DFT results

Compound  Symmetry  Theory  Result  measured
In4Sn  #12  r2SCAN  cell parameter a 5.606 Å; b-axis lattice constant 3.463 Å; c-axis lattice parameter 13.69 Å; theoretical density 7.225 g/cc; mean NN distance 3.281 Å; average distance from Sn to its 12 nearest neighbors 3.364 Å  -
Gd2O2Se  #164  PBEsol  cell parameter a 3.852 Å; c-axis lattice parameter 6.814 Å; theoretical density 8.070 g/cc; mean NN distance 2.428 Å; average distance from Se to its 6 nearest neighbors 2.972 Å  a = 3.891, c = 6.883 Å (single crystal, single-crystal diffraction)